When MgO₂Zn (P6̄m2) is calculated with WC, the volume is 11.2 Å3/atom.
We ran MACE-MPA-0 (machine-learned potential) on W2Mo (Cmmm) and found that its volume is 15.9 Å3/atom.
We ran MACE-MPA-0+D3(BJ) (machine-learned potential) on lithium zinc phosphide (Cmc2₁) and found that its volume is 14.7 Å3/atom. As measured, LiZnP (F-43m) has a volume of 16.08 Å³/atom (diffraction).
When Cd₂Mg₂SSe₃ (P3m1) (-1% (112̄0) biaxial strain) is calculated with LDA, the volume is 25.7 Å3/atom.
We ran PBEsol+SOC on AlGaLaY (F4̄3m) and found that its volume is 24.1 Å3/atom.
When Al₃GaSc₂ (R3̄m) is calculated with HSE06, the volume is 17.8 Å3/atom.
We ran PET-OMat-S (machine-learned potential) on AsCsN₂ (Fd3̄m) and found that its volume is 17.9 Å3/atom.
We ran HSE06 on In4Ni4Bi3Sb (P-43m) and found that its volume is 21.1 Å3/atom.